Computed values

Q: What does r²SCAN give for Y5NiGaPb in Fmmm?
A: The heat of formation is -0.54 eV atom⁻¹.

Q: What does r2SCAN+U give for Li2Ni3O6 in C2/m?
A: The heat of formation is -1.30 eV atom⁻¹.

Q: What does r²SCAN give for Cs2ThMo3O12 in R3?
A: The heat of formation is -2.49 eV atom⁻¹.

Task: estimate the r²SCAN result for Ba7Ta6S21 in C2/c.
Answer: heat of formation -1.76 eV atom⁻¹

Task: estimate the r2SCAN+rVV10 result for RbCoO2 in I-42d.
Answer: heat of formation -1.47 eV atom⁻¹

Task: estimate the HSEsol result for CsTaN2 in I-42d.
Answer: heat of formation -1.02 eV atom⁻¹

Task: estimate the HSE06 result for K2Cu2GeS4 in P2/c.
Answer: heat of formation -0.81 eV atom⁻¹

As measured, MgO2 (Pa-3) has a formation enthalpy of -148.9 kcal/mol (298 K).
Task: estimate the HSEsol result for cubic MgO2.
Answer: heat of formation -1.81 eV atom⁻¹

Task: estimate the r²SCAN result for ScTiCr2B6 in Amm2 (no spin).
Answer: heat of formation -0.69 eV atom⁻¹

Q: What does r2SCAN+D4 give for LuBr3 in P63/mmc?
A: The heat of formation is -1.93 eV atom⁻¹.

Task: estimate the r2SCAN+rVV10 result for Ge2SiSe3 in Cm.
Answer: heat of formation -0.10 eV atom⁻¹

Q: What does PBE give for La4Pt3Ge2Te2 in Imm2?
A: The heat of formation is -1.25 eV atom⁻¹.

Q: What does PBEsol give for Ba4Cu2S3 in P-3m1?
A: The heat of formation is -1.38 eV atom⁻¹.

Task: estimate the PBE result for LiTmAu2 in Fm-3m.
Answer: heat of formation -0.74 eV atom⁻¹

Task: estimate the r²SCAN result for YAuGe in P63mc.
Answer: heat of formation -0.92 eV atom⁻¹

Task: estimate the r²SCAN result for Hf11Ge5O32 in P-4.
Answer: heat of formation -3.18 eV atom⁻¹

Q: What does r2SCAN+rVV10 give for CsCd4Bi3 in P4/mmm?
A: The heat of formation is -0.18 eV atom⁻¹.

Q: What does r2SCAN+rVV10 give for Cs2Se in P42/mnm?
A: The heat of formation is -1.15 eV atom⁻¹.

Task: estimate the r²SCAN result for MnNi3CuGa in C2.
Answer: heat of formation -0.16 eV atom⁻¹

Q: What does r2SCAN+rVV10 give for NbWO5Cl in P21?
A: The heat of formation is -2.42 eV atom⁻¹.

Q: What does r2SCAN+rVV10 give for K2Mn3O4 in Ibam?
A: The heat of formation is -1.80 eV atom⁻¹.

Task: estimate the r2SCAN+U result for CoPtO3 in Cmmm.
Answer: heat of formation -0.92 eV atom⁻¹

Q: What does r²SCAN give for RbAuO3 in Pm-3m (no spin)?
A: The heat of formation is -0.17 eV atom⁻¹.

Task: estimate the r2SCAN+U result for La2NiRuO6 in P21/c.
Answer: heat of formation -2.60 eV atom⁻¹

In the lab, BaCrO4 (Pnma) shows a formation enthalpy of -1446 kJ/mol.
Q: What does PBE give for BaCrO4 in P21/m?
A: The heat of formation is -2.42 eV atom⁻¹.

Task: estimate the r²SCAN result for GdCo2S in P4mm.
Answer: heat of formation -0.57 eV atom⁻¹

Q: What does r²SCAN give for Eu2PdSi3 in P6/mmm?
A: The heat of formation is -0.81 eV atom⁻¹.

Q: What does r2SCAN+rVV10 give for Ti3Cd2 in I4/mmm?
A: The heat of formation is -0.05 eV atom⁻¹.

Task: estimate the PBE result for WP in P-6m2.
Answer: heat of formation -0.42 eV atom⁻¹

Q: What does PBE give for KAu in Fm-3m?
A: The heat of formation is -0.25 eV atom⁻¹.

Q: What does r2SCAN+rVV10 give for LaGdI6 in R3?
A: The heat of formation is -1.65 eV atom⁻¹.

Q: What does r²SCAN give for Mn3FeC2 in Pm?
A: The heat of formation is -0.01 eV atom⁻¹.